First-principles data

We ran r²SCAN+rVV10 on HfIr$_{3}$ in Pm$\bar{3}$m and found that its mean density of states in a window of roughly ±0.2 eV centred on E$_{F}$ is 0.652 states/eV per atom and its average Fermi velocity is 5.087 10⁵ m/s. When alpha-NiS is calculated with LDA, the mean density of states in a window of roughly ±0.2 eV centred on E$_{F}$ is 0.608 states/eV per atom and the average Fermi velocity is 3.546 10⁵ m/s. When Pt$_{2}$CuIn in P4/mmm (in the Pt$_{2}$CuAl lattice) is calculated with r2SCAN, the mean density of states in a window of roughly ±0.2 eV centred on E$_{F}$ is 0.192 states/eV per atom and the average Fermi velocity is 8.152 10⁵ m/s. We ran PBEsol on MgCuP in P6$_{3}$/mmc and found that its mean density of states in a window of roughly ±0.2 eV centred on E$_{F}$ is 0.118 states/eV per atom, its VRH shear modulus G is 31.00 GPa, its modulus of elasticity (Hill average) is 83.49 GPa, its c$_{11}$ is 198.9 GPa, its c$_{12}$ is 110.8 GPa and its c$_{13}$ is 44.57 GPa. We ran r2SCAN on Hf2TaC2N in P-3m1 and found that its mean density of states in a window of roughly ±0.2 eV centred on E$_{F}$ is 0.226 states/eV per atom, its VRH shear modulus G is 201.6 GPa, its modulus of elasticity (Hill average) is 488.7 GPa, its c$_{11}$ is 539.3 GPa, its c$_{12}$ is 134.0 GPa and its c$_{13}$ is 169.5 GPa. When TiRh3 in Pm-3m is calculated with PW91, the mean density of states in a window of roughly ±0.2 eV centred on E$_{F}$ is 0.922 states/eV per atom and the average Fermi velocity is 4.030 10⁵ m/s. We ran WC on hcp Os and found that its mean density of states in a window of roughly ±0.2 eV centred on E$_{F}$ is 0.588 states/eV per atom, its direction-averaged ω$_{p}$ is 8.607 eV, its in-plane Drude plasma frequency is 8.120 eV, its Drude plasma energy ħω_p along the c axis is 9.506 eV, its product of resistivity and electron mean free path, averaged over directions is 5.482 10⁻¹⁶ Ω m² and its basal-plane resistivity scaling figure of merit (ρ$_{0λ}$) is 6.338 10⁻¹⁶ Ω m². When Cu in Fm-3m (-1.5% biaxial strain in the (001) plane) is calculated with PBE, the mean density of states in a window of roughly ±0.2 eV centred on E$_{F}$ is 0.302 states/eV per atom, the average Fermi velocity is 10.94 10⁵ m/s, the direction-averaged ω$_{p}$ is 8.968 eV, the in-plane Drude plasma frequency is 8.953 eV, the Drude plasma energy ħω_p along the c axis is 8.997 eV and the product of resistivity and electron mean free path, averaged over directions is 6.711 10⁻¹⁶ Ω m². When unstrained Cu (Fm-3m) is measured, the plasma energy is 8.4 eV (300 K, infrared Drude fit), the plasma energy is 9.04 eV (unscreened Drude value) and the plasma energy is 8.8 eV (Drude fit to optical data). When AgAl$_{3}$ in P$\bar{3}$m1 is calculated with r2SCAN, the mean density of states in a window of roughly ±0.2 eV centred on E$_{F}$ is 0.323 states/eV per atom and the average Fermi velocity is 11.04 10⁵ m/s. We ran LDA on cubic TaC and found that its mean density of states in a window of roughly ±0.2 eV centred on E$_{F}$ is 0.312 states/eV per atom, its average Fermi velocity is 9.618 10⁵ m/s, its direction-averaged ω$_{p}$ is 8.328 eV and its product of resistivity and electron mean free path, averaged over directions is 6.903 10⁻¹⁶ Ω m². As measured, it has a plasma energy of 7.9 eV (fit to optical phase data). When D022 VAl$_{3}$ in I4/mmm ((001) in-plane biaxial strain of +3%) is calculated with PBE (remark: doubtful), the mean density of states in a window of roughly ±0.2 eV centred on E$_{F}$ is 0.228 states/eV per atom. When B1 HfC is calculated with r2SCAN, the mean density of states in a window of roughly ±0.2 eV centred on E$_{F}$ is 0.121 states/eV per atom, the direction-averaged ω$_{p}$ is 3.670 eV and the product of resistivity and electron mean free path, averaged over directions is 27.97 10⁻¹⁶ Ω m². When Pt3In in Pm-3m (on the lattice of Ag3In) is calculated with r2SCAN, the mean density of states in a window of roughly ±0.2 eV centred on E$_{F}$ is 0.848 states/eV per atom, the average Fermi velocity is 3.644 10⁵ m/s, the direction-averaged ω$_{p}$ is 4.504 eV and the product of resistivity and electron mean free path, averaged over directions is 10.12 10⁻¹⁶ Ω m². When YRh$_{3}$Ga in Pm$\bar{3}$m is calculated with PBEsol, the mean density of states in a window of roughly ±0.2 eV centred on E$_{F}$ is 0.976 states/eV per atom, the VRH shear modulus G is 33.24 GPa, the modulus of elasticity (Hill average) is 92.43 GPa, the c$_{11}$ is 331.3 GPa, the c$_{12}$ is 44.82 GPa and the c$_{44}$ is 4.11 GPa. We ran r²SCAN+SOC on TaNbC$_{2}$ in P$\bar{6}$m2 and found that its mean density of states in a window of roughly ±0.2 eV centred on E$_{F}$ is 0.414 states/eV per atom and its average Fermi velocity is 6.315 10⁵ m/s. When NaAlGa in P4/nmm is calculated with r2SCAN, the mean density of states in a window of roughly ±0.2 eV centred on E$_{F}$ is 0.381 states/eV per atom. When Ge ((001) in-plane biaxial strain of +1.5%) is calculated with GFN1-xTB (tight binding), the mean density of states in a window of roughly ±0.2 eV centred on E$_{F}$ is 0.029 states/eV per atom, the energy relative to the unstrained structure is 3.460 meV per atom and the ⟨σ$_{∥}$⟩ (tension positive) is 1.459 GPa. We ran WC on Pt and found that its mean density of states in a window of roughly ±0.2 eV centred on E$_{F}$ is 1.801 states/eV per atom, its average Fermi velocity is 4.281 10⁵ m/s, its direction-averaged ω$_{p}$ is 8.761 eV and its product of resistivity and electron mean free path, averaged over directions is 3.491 10⁻¹⁶ Ω m². In experiments on it, the plasma energy is 5.15 eV (fcc, optical). When rhombohedral Sb in R$\bar{3}$m (under 1 GPa) is calculated with PBEsol+SOC (remark: doubtful), the mean density of states in a window of roughly ±0.2 eV centred on E$_{F}$ is 0.092 states/eV per atom. When rock-salt ScN in Fm-3m (+2% uniaxial strain along [001], other dimensions held) is calculated with PBEsol, the mean density of states in a window of roughly ±0.2 eV centred on E$_{F}$ is 0.028 states/eV per atom, the energy relative to the unstrained structure is 5.458 meV per atom and the σ (uniaxial, tension positive) is 7.540 GPa. We ran PBE on IrRu$_{5}$ in P$\bar{6}$m2 and found that its mean density of states in a window of roughly ±0.2 eV centred on E$_{F}$ is 0.859 states/eV per atom. We ran PBEsol on RuCuTi$_{2}$ in P4/mmm and found that its mean density of states in a window of roughly ±0.2 eV centred on E$_{F}$ is 0.941 states/eV per atom, its average Fermi velocity is 2.729 10⁵ m/s, its VRH shear modulus G is 67.76 GPa, its modulus of elasticity (Hill average) is 180.9 GPa, its c$_{11}$ is 285.7 GPa and its c$_{12}$ is 147.5 GPa. We ran PBEsol on LaH3 in Fm-3m and found that its mean density of states in a window of roughly ±0.2 eV centred on E$_{F}$ is 0.086 states/eV per atom, its VRH shear modulus G is 30.35 GPa, its modulus of elasticity (Hill average) is 81.43 GPa, its c$_{11}$ is 92.46 GPa, its c$_{12}$ is 82.33 GPa and its c$_{44}$ is 78.53 GPa. When ZrIr$_{3}$ in P6$_{3}$/mmc is calculated with r2SCAN, the mean density of states in a window of roughly ±0.2 eV centred on E$_{F}$ is 0.586 states/eV per atom.